{"formula": "AlH₄ISr", "sg": "P4/n", "xc": "HSE06 hybrid DFT", "computed least direct gap [eV]": 5.03}
{"formula": "NbO₆Tc", "sg": "R3", "xc": "HSE06 hybrid DFT", "computed least direct gap [eV]": 2.75}
{"formula": "BiCd2GaO6", "sg": "R3", "xc": "HSE06 hybrid DFT", "computed least direct gap [eV]": 1.38}
{"formula": "BPrS₃", "sg": "Pna2₁", "xc": "HSE06 hybrid DFT", "remark": "4f levels left out", "computed least direct gap [eV]": 3.42}
{"formula": "beta-Cu₂HgI₄", "sg": "I4̄2m", "observed": "Cu2HgI4 (I-42m): band gap = 1.96 eV (film, optical measurement)", "xc": "HSE06 hybrid DFT", "computed least direct gap [eV]": 1.78}
{"formula": "K3GaV2O8", "sg": "P-3m1", "xc": "HSE06 hybrid DFT", "computed least direct gap [eV]": 4.97}
{"formula": "alpha-Cl₄Th", "xc": "HSE06 hybrid DFT", "computed least direct gap [eV]": 5.40}
{"formula": "K₂S₃Si", "sg": "C2/m", "xc": "HSE06 hybrid DFT", "computed least direct gap [eV]": 3.87}
{"formula": "NO₄Tl", "sg": "Pcca", "xc": "HSE06 hybrid DFT", "computed least direct gap [eV]": 1.42}
{"formula": "Be3N2", "sg": "P63/mmc", "observed": "Be3N2 (Ia-3): band gap = 3.8 eV (film, ellipsometry)", "xc": "HSE06 hybrid DFT", "computed least direct gap [eV]": 6.16}
{"formula": "CuI₃TeZn₂", "sg": "Pmm2", "xc": "HSE06+D3", "computed least direct gap [eV]": 1.90, "density [g/cm³]": 5.48, "energy above competing phases [meV/atom]": 46}
{"formula": "F₄KLa", "sg": "I4₁/amd", "xc": "HSE06 hybrid DFT", "computed least direct gap [eV]": 9.25}
{"formula": "B₅IMg₈N₁₀", "sg": "Imma", "xc": "HSE06 hybrid DFT", "computed least direct gap [eV]": 3.96}
{"formula": "zircon-type ScPO4", "sg": "I41/amd", "xc": "HSE06 hybrid DFT", "computed least direct gap [eV]": 6.99}
{"formula": "O₂ScTeY", "sg": "I4mm", "xc": "HSE06 hybrid DFT", "computed least direct gap [eV]": 2.70, "density [g/cm³]": 5.53, "energy above competing phases [meV/atom]": 58}
{"formula": "AlBaHSn", "sg": "P3m1", "xc": "HSE06 hybrid DFT", "computed least direct gap [eV]": 1.58}
{"formula": "chalcopyrite As₂GeZn", "observed": "band gap = 1.16 eV (chalcopyrite)", "xc": "HSE06 hybrid DFT", "computed least direct gap [eV]": 1.12}
{"formula": "Cs₂O₂Sn", "sg": "P1̄", "xc": "r2SCAN+rVV10", "computed least direct gap [eV]": 2.50}
{"formula": "AlLi₃Te₃", "sg": "P1", "xc": "r2SCAN+rVV10", "computed least direct gap [eV]": 2.32}
{"formula": "Cs₂O₂Zn", "sg": "Ibam", "xc": "HSE06 hybrid DFT", "computed least direct gap [eV]": 3.46}
{"formula": "CsLiO", "sg": "P4/nmm", "xc": "r2SCAN+rVV10", "computed least direct gap [eV]": 2.80}
{"formula": "Cu₃PS₄", "sg": "P6₃mc", "xc": "HSE06 hybrid DFT", "computed least direct gap [eV]": 1.29}
{"formula": "chalcopyrite CuGaSe₂", "sg": "I4̄2d", "observed": "band gap = 1.7 eV (chalcopyrite)", "xc": "HSE06 hybrid DFT", "computed least direct gap [eV]": 1.41}
{"formula": "Bi₂BrO₄Y", "sg": "P4/mmm", "xc": "HSE06 hybrid DFT", "computed least direct gap [eV]": 2.85}